Computed values

DFT (r2SCAN) gives AgIn2NiBiSb (C2) a density of states within about 0.2 eV of the Fermi level of 0.460 states/eV per atom.

LC-ωPBE gives Li2GeSSe2 (Imm2) a theoretical smallest direct gap of 6.160 eV.

hybrid DFT (HSE06) predicts that the beryllium zinc cadmium telluride BeZn2CdTe4 (P-42m) has a theoretical smallest direct gap of 2.276 eV.

optB88-vdW predicts that TiPtS2Se2 (P3m1) (remark: doubtful: the gap is so narrow that the bands may be crossed or inverted) has a theoretical smallest direct gap of 0.226 eV.

hybrid DFT (HSE06) predicts that Sn2Si3C4Ge (P3m1) (uniaxial strain ε = -0.5% along [11-20]) has a volume of 14.3 Å³ per atom.

DFT-LDA predicts that YCs2BiSeS3 (Pm) has a theoretical smallest direct gap of 2.057 eV.

DFT (r2SCAN) predicts that the magnesium zinc sulfide MgZn6S7 (R3m) has a theoretical smallest direct gap of 2.753 eV.

hybrid DFT (HSE06) gives the titanium silicide Ti3Si (Pm-3n) a lowest optical phonon at the zone centre (negative if imaginary) of 127.1 cm⁻¹.

r2SCAN50+SOC gives titanium orthosilicate (TiSiO4) (C2221) a theoretical band gap of 9.53 eV.

DFT (r2SCAN) predicts that the lithium thorium tin selenide Li2ThSnSe4 (P2/m) ((001) biaxial strain, ε = -2%) has a lowest optical phonon at the zone centre (negative if imaginary) of 33.79 cm⁻¹.

hybrid DFT (HSE06) gives the Ba-Ga-Al compound Ba2Ga3Al (Cm) a density of states within about 0.2 eV of the Fermi level of 0.389 states/eV per atom.

DFT (PBEsol) predicts that the zinc indium aluminum sulfide ZnInAlS4 (I-4) (+3% biaxial strain in (100), no Poisson relaxation) has a theoretical band gap of 1.94 eV.

HISS predicts that Mn3Si (Pm-3m) has a density of states within about 0.2 eV of the Fermi level of 0.476 states/eV per atom, a spin polarisation near the Fermi level of -46.74 % and a largest spin moment on one atom of 4.466 μB. Experimentally, Mn3Si (DO3, Fm-3m) has an ordered moment of 1.72 μB (for Mn, B site).

DFT (PBEsol) gives PdPtNi2Ge2 (P4mm) a resistivity times mean free path, ρλ (in the basal plane) of 24.12 10⁻¹⁶ Ω m², a resistivity times mean free path, ρλ (along c) of 35.65 10⁻¹⁶ Ω m², a Poisson's ratio (Hill average) of 0.381, a longitudinal speed of sound in a polycrystal of 4.775 km/s, a transverse speed of sound in a polycrystal of 2.091 km/s and an elastic Debye temperature of 296.4 K.

HSE06+D3(BJ) predicts that oxygen (O) (C2/m) has a volume of 13.4 Å³ per atom.

PET-OMat-S (machine-learned potential) predicts that Al4PAs3 (C2/m) has an elastic Debye temperature of 420.2 K.

rVV10 gives Mg2AsPS6 (R3) a formation energy of -0.78 eV per atom.

DFT (r2SCAN) gives CsK3Au2BiSb (Pm) a mean electron effective mass of 0.35 electron masses.

DFT (PBEsol) predicts that the Sc-Zr-Pd compound ScZrPd6 (P4/mmm) has an elastic constant C33 of 259.2 GPa, an elastic constant C44 of 107.8 GPa, a Poisson's ratio (Hill average) of 0.299, a longitudinal speed of sound in a polycrystal of 5.330 km/s, a transverse speed of sound in a polycrystal of 2.855 km/s and an elastic Debye temperature of 381.0 K.

rVV10 predicts that NiC2N2S2 (C2/m) has a volume of 16.0 Å³ per atom. In experiments on it, the volume is 15.96 Å³/atom (2 K, diffraction).

PET-MAD-S 1.6 (machine-learned potential) gives Rb2ZnCl4 (I4/mmm) a shear modulus (Hill average) of 11.47 GPa, a Young's modulus (Hill average) of 29.57 GPa, an elastic constant C11 of 41.72 GPa, an elastic constant C12 of 9.12 GPa, an elastic constant C13 of 16.24 GPa and an elastic constant C33 of 44.88 GPa.

DFT (r2SCAN) gives Al4AsSbBi2 (P2/m) (external pressure of 1 GPa) a volume of 23.1 Å³ per atom.

DFT (PBEsol) gives CaSr5As4 (P-3m1) a formation energy of -1.10 eV per atom.

PBE0-1/3 predicts that the nickel zirconium fluoride NiZrF6 (Fm-3m) ((001) biaxial strain, ε = +1.5%) has a volume of 16.4 Å³ per atom.

DFT (r2SCAN) gives the Cu-Ga-Al compound Cu2GaAl (C2/m) a volume of 13.4 Å³ per atom.

vdW-DF gives ZrPdAg (P4/nmm) (remark: doubtful: it includes the strain energy of another functional's geometry) a formation energy of -0.37 eV per atom.

DFT-LDA gives the cesium rubidium indium oxide CsRbIn2O2 (Cm) a mean electron effective mass of 0.42 electron masses.

DFT-LDA predicts that BN (F-43m) (-1% uniaxial strain along [111]) has a theoretical smallest direct gap of 8.738 eV. In the lab, BN (hexagonal (h-BN), P63/mmc) shows a smallest direct gap of 6.45 eV (film, doped, 300 K, photocurrent excitation spectroscopy).

DFT (r2SCAN) predicts that magnesium boron nitride (Mg3BN3) (P4/mmm) (remark: doubtful) has a static dielectric constant of 13.2.

SevenNet-0 (machine-learned potential) predicts that Rb2NaZnF6 (Fm-3m) (remark: without LO-TO splitting) has a highest zone-center phonon frequency of 374 cm⁻¹.

r2SCAN+rVV10 gives AlB3N4 (Cm) (+1.6% uniaxial strain along [100]) a longest distance from B to its first shell of neighbours of 1.475 Å and a mean transverse strain of -0.086 %.

hybrid DFT (HSE06) gives the Ru-Ir-Au compound RuIrAu2 (I-4m2) (remark: without LO-TO splitting) a highest zone-center phonon frequency of 197 cm⁻¹.